When Au₂AsPSe₈ (space group P1) is calculated with optB88-vdW, the volume is 29.6 Å3/atom.
When Co₃Ga₂Al (space group P4/mmm) is calculated with HSE06, the volume is 11.3 Å3/atom.
When CdScAsS (space group R3m) is calculated with PET-MAD-S 1.6 (machine-learned potential), the volume is 26.9 Å3/atom.
We ran LDA on scandium monotelluride (ScTe) (space group P6₃/mmc) (at 4.5 GPa) and found that its volume is 22.3 Å3/atom. As measured, ScTe (P63/mmc) at ambient pressure has a volume of 24.71 Å³/atom (293 K, diffraction).
When Sr₄GeTeI₂ (space group P2/m) (ε_[100] = +3%, uniaxial) is calculated with HISS, the volume is 39.6 Å3/atom.
We ran r²SCAN on Ca2Si (space group Fm-3m) and found that its volume is 30.6 Å3/atom.
When beta-hafnium nitride chloride is calculated with r²SCAN, the volume is 17.6 Å3/atom.
When Ta₃NbW₂C₃ (space group P3m1) is calculated with TM, the volume is 13.3 Å3/atom.
We ran PBEsol on potassium polonide (K₂Po) (space group I4/mmm) and found that its volume is 47.2 Å3/atom.
When In₂AlGa₃P₆ (space group P1) is calculated with SCAN+rVV10, the volume is 21.7 Å3/atom.
When In₂Al₂P₃As (space group P4̄m2) is calculated with mBEEF, the volume is 23.5 Å3/atom.
When Cd₂Hg₂ZnS₅ (space group R3m) (ε_biax = -1.5% in the (0001) plane) is calculated with PBEsol, the volume is 23.4 Å3/atom.
We ran MACE-MPA-0 (machine-learned potential) on Hg₂Mg₃S₃Te₂ (space group R3m) and found that its volume is 29.0 Å3/atom.
We ran rev-vdW-DF2 on Cs₄SnPbSb₄ (space group I222) and found that its volume is 47.5 Å3/atom.
When Sr4PBiO (space group I4mm) is calculated with SevenNet-l3i5 (machine-learned potential), the volume is 29.8 Å3/atom.
We ran r²SCAN on AgGaSiSe₄ (space group I4̄) and found that its volume is 24.8 Å3/atom.